Calculated properties

Formula; Space group; Case; Functional; Remark; Volume per atom [Å3/atom]; experiment
Ag3In4; C2/m; -; TM; -; 23; -
Mg3VRh4; R-3m; -; r²SCAN; -; 14; -
V2Ru3Ir3; R-3m; -; HSE06; -; 13; -
KCN; Cc; at 0.5 GPa; SOGGA; -; 22; -
Fe2PtB2; P4/mbm; -; PBEsol; -; 10; -
Co2Si (dicobalt silicide); P6_3/mmc; -; r²SCAN; -; 10; Co2Si (Pnma): volume = 10.89 Å³/atom (diffraction)
Cs2MgCoAg2S4; C222; -; HSE06; -; 28; -
Pt2Ni2AgRu3; Amm2; -; PBEsol; doubtful: it relaxed to a cell whose proportions differ from the given one's by over 8%; 13; -
CsCuBr2; P4/nmm; -; PBEsol+D3(BJ); -; 28; -
scheelite-type calcium tungsten oxide; -; -; MACE-MPA-0 (machine-learned potential); -; 14; volume = 13.03 Å³/atom (diffraction)
wurtzite ZnS; P63mc; -; PBEsol; -; 19; volume = 19.81 Å³/atom (diffraction)
Sc3Hf2TaIr6; Cmmm; -; r²SCAN; -; 17; -
Bi2Ge2S7; C2/m; -; r²SCAN; -; 26; -
scheelite-type lutetium orthovanadate; I4_1/a; uniaxially strained by +2% along [110]; PET-MAD-S 1.6 (machine-learned potential); -; 11; unstrained LuVO4 (I41/amd): volume = 12.80 Å³/atom (298 K, diffraction)
InGa5P3Sb3; P3m1; -; r²SCAN; -; 25; -
NiGe2 (nickel digermanide); C2/m; -; PBEsol; -; 15; -